Calculated properties

| Compound | Symmetry | System | Functional | Remark | Result | measured |
|---|---|---|---|---|---|---|
| SbInS2 | P-6m2, hexagonal | - | HSE03 | - | calculated energy gap 0.00 eV | - |
| Ba3HfO5 | I4/mcm, tetragonal | - | LDA | - | enthalpy of formation -3.19 eV per atom | - |
| AuIn | P4/mmm, tetragonal | - | revPBE+D3(BJ) | - | lowest ω_opt(Γ) (< 0 if imaginary) 69.39 cm⁻¹ | - |
| wurtzite HgTe | P6_3mc, hexagonal | keeping the CdTe lattice | GGA-PBEsol | - | bulk modulus 45 GPa | unstrained HgTe (zincblende, F-43m): bulk modulus 43 GPa |
| rutile SnO2 | - | -1.5% isotropic strain within the (001) plane | RPBE | - | V/N 12.6 Å3/atom | unstrained SnO2 (P42/mnm): volume 11.92 Å³/atom (diffraction) |
| Mg3ZnO4 | R-3m | +1% uniaxial strain along [11-20], other dimensions held | rigid-ion Morse (force field) | - | E_strain 0.900 meV/atom; applied uniaxial stress (σ > 0 for tension) 3.031 GPa | - |
| AgCuGeTe3 | Cm, monoclinic | - | GGA-PBE | - | enthalpy of formation -0.10 eV per atom | - |
| HfGeN2 | C2/m | - | GGA-PBEsol | - | DOS near E_F (about ±0.2 eV) 0.113 states/eV per atom | - |
| Ga4Al2P3Sb3 | P-4m2, tetragonal | P-4m2-type order, 44% pairs of dissimilar atoms | HSE | - | calculated energy gap 0.97 eV | - |
| ordered Ta0.5Nb0.5N | P3m1, trigonal | uniaxial strain ε = -1% along [11-20] | PET-MAD-S 1.6 (machine-learned potential) | - | E_strain 1.387 meV/atom; applied uniaxial stress (σ > 0 for tension) -4.317 GPa | - |
| ordered Cd0.5Zn0.5WO4 | P2, monoclinic | external pressure of 5 GPa | GGA-PBEsol | - | calculated energy gap 2.86 eV | - |
| Fe2Co3Pt3 | P4mm | -0.5% uniaxial strain along [100] | PET-OMat-S (machine-learned potential) | - | V/N 13.0 Å3/atom | - |
| AlNbO4 | P-1 | - | r²SCAN+D3(BJ)-ATM | - | enthalpy of formation -2.99 eV per atom | - |
| SnSb2O6 | R3, rhombohedral | uniaxial strain ε = +0.5% along [11-20] | LDA | - | E_strain 0.035 meV/atom; applied uniaxial stress (σ > 0 for tension) 0.139 GPa | - |
| marcasite-type RuSb2 | - | - | GGA-PBE | - | V/N 22.4 Å3/atom | volume 21.05 Å³/atom (diffraction) |
| KCrO2F | P2_1/m, monoclinic | - | PBE+U | - | maximum spin magnetic moment on a single atom 2.180 μ_B | - |
| La4N3F3 | P2/m, monoclinic | -4.5% isotropic strain within the (001) plane | GGA-PBE | - | maximum first-shell La–neighbour separation r_max 3.040 Å; perpendicular strain ε_⊥ along the (001) normal 6.457 % | - |
| ordered SrHf0.5Zr0.5O3 | I4/m, tetragonal | - | RPBE | doubtful: it includes the strain energy of another functional's geometry | enthalpy of formation -3.10 eV per atom | - |
| Rh | Fd-3m | - | PET-OMat-S (machine-learned potential) | - | Voigt–Reuss–Hill shear modulus 72.03 GPa; Hill Young's modulus E_H 194.3 GPa; single-crystal elastic constant C11 292.7 GPa; single-crystal elastic constant C12 174.6 GPa; single-crystal elastic constant C44 82.28 GPa; Poisson's ratio (Voigt–Reuss–Hill average) 0.349 | Rh (Fm-3m): shear modulus 153 GPa, Young's modulus 386 GPa (293 K, 99% purity), Poisson's ratio 0.27 |
| NaLaZr2O6 | P4/mmm, tetragonal | - | GGA-PBE | - | single-crystal elastic constant C33 315.6 GPa; single-crystal elastic constant C44 56.45 GPa; Poisson's ratio (Voigt–Reuss–Hill average) 0.293; speed of sound (longitudinal, polycrystalline) 7.059 km s⁻¹; v_t (polycrystal) 3.818 km s⁻¹; Debye temperature (elastic) 524.4 K | - |
| AgInS2 | Aem2, orthorhombic | - | GGA-PBEsol | - | V/N 24.0 Å3/atom | AgInS2 (R-3m): volume 19.76 Å³/atom (diffraction) |
| ordered Hf0.5Ti0.5O2 | I-4m2, tetragonal | - | GGA-PBE | - | enthalpy of formation -3.32 eV per atom | HfTiO4 (orthorhombic alpha-PbO2 type, disordered, Pbcn): formation enthalpy -2034 kJ/mol (powder, 298 K, oxide-melt solution calorimetry with tabulated oxide enthalpies) |
| ordered W0.5Mo1.5N | Imm2, orthorhombic | +1.6% (100) biaxial strain, out-of-plane dimension fixed | GGA-PBE | - | DOS near E_F (about ±0.2 eV) 0.548 states/eV per atom; E_strain 12.56 meV/atom; mean in-plane stress σ_∥ (positive = tensile) 10.01 GPa | - |
| RuNiAl2 | P4/mmm, tetragonal | +1% isotropic strain within the (001) plane | GGA-PBE | - | DOS near E_F (about ±0.2 eV) 0.357 states/eV per atom; mean carrier speed at the Fermi energy 5.207 10⁵ m/s; E_strain 2.253 meV/atom; mean in-plane stress σ_∥ (positive = tensile) 3.119 GPa | - |
| MnS2 | Pnma, orthorhombic | +0.8% isotropic strain within the (001) plane | GGA-PBEsol | - | cell parameter a 11.54 Å; lattice constant b 3.288 Å; cell parameter along the c axis 4.983 Å; crystal density 4.183 g cm⁻³; mean nearest-neighbor separation 2.254 Å; smallest first-neighbour distance of sulfur 2.229 Å | unstrained MnS2 (Pa-3): density 3.46 g/cm³ |
| Li2LaIn | Fm-3m, cubic | - | GGA-PBE | doubtful | DOS near E_F (about ±0.2 eV) 0.289 states/eV per atom; mean carrier speed at the Fermi energy 3.712 10⁵ m/s | - |
| PbGeO2 | Pnma | - | SevenNet-0 (machine-learned potential) | doubtful: it includes the strain energy of another functional's geometry | enthalpy of formation -1.22 eV per atom | - |
| P | - | sheet | r²SCAN | - | calculated minimum direct band gap 0.885 eV | - |
| Cu3Au-type PtCu3 | - | - | GGA-PBEsol | doubtful | N(E_F) 0.434 states/eV per atom; mean carrier speed at the Fermi energy 6.037 10⁵ m/s | - |
| ordered Hf0.5Zr0.5 | P-6m2, hexagonal | - | GGA-PBEsol | - | DOS near E_F (about ±0.2 eV) 0.901 states/eV per atom; mean carrier speed at the Fermi energy 3.205 10⁵ m/s | - |
| Ni5Zn2Al3 | P4/mmm, tetragonal | - | rev-vdW-DF2 | - | DOS near E_F (about ±0.2 eV) 0.502 states/eV per atom | - |
| Al3GaN4 | P3m1 | at 3 GPa | GGA-PBE | - | conduction-band effective mass 0.28 m_0 | - |